First-principles data

With r2SCAN+rVV10, we obtain for Cl$_8$Li$_3$NaZn$_2$ [R$\bar{3}$m] (remark: without LO-TO splitting) a highest phonon wavenumber at q = 0 (without LO–TO splitting) of 341 cm^-1. Calculations on Cs2Hg2BiSb [Imm2] with HSE06 yield a calculated band-gap energy of 0.00 eV. Calculations on Cu$_2$NaP$_2$Sr [Pnnm] with r²SCAN yield a net spin moment of 0.00 μ_B/atom. With r²SCAN, we obtain for Li$_2$Sb [P$\bar{6}$2c] a volume per atom of 19.8 Å³/atom. In experiments on it, the volume is 19.83 Å³/atom (diffraction).